## BaSrNi6 [R-3m, No. 166], (1,1) superlattice
GGA-PBEsol results
remark: doubtful
density of states within about 0.4 eV of the Fermi level: 1.281 states/eV per atom

## L12 VIr3
MACE-MPA-0 (machine-learned potential) results
volume: 14 Å³/atom
measured: volume = 13.83 Å³/atom (diffraction)

## CVMo [P3m1, No. 156], (3,3) superlattice
r2SCAN meta-GGA results
formation energy: -0.4 eV/atom

## Bi2TaNbO8 [P-1, No. 2], (2,2) superlattice
GGA-PBEsol results
formation energy: -2.3 eV/atom

## Ca2Ag3Ga [R-3m, No. 166]
HSE06 hybrid DFT results
density of states within about 0.4 eV of the Fermi level: 0.419 states/eV per atom

## BaSrO4 [P-1, No. 2], (2,2) superlattice
r2SCAN meta-GGA results
remark: doubtful
hole mass (harmonic mean over directions): 3.044 m_e

## Tl2K2SeS [Pmc21], 1 + 1 superlattice
r2SCAN meta-GGA results
electron effective mass: 0.57 m_e

## Rh3Sn [Pm-3m]
OFR2 results
density of states within about 0.4 eV of the Fermi level: 1.098 states/eV per atom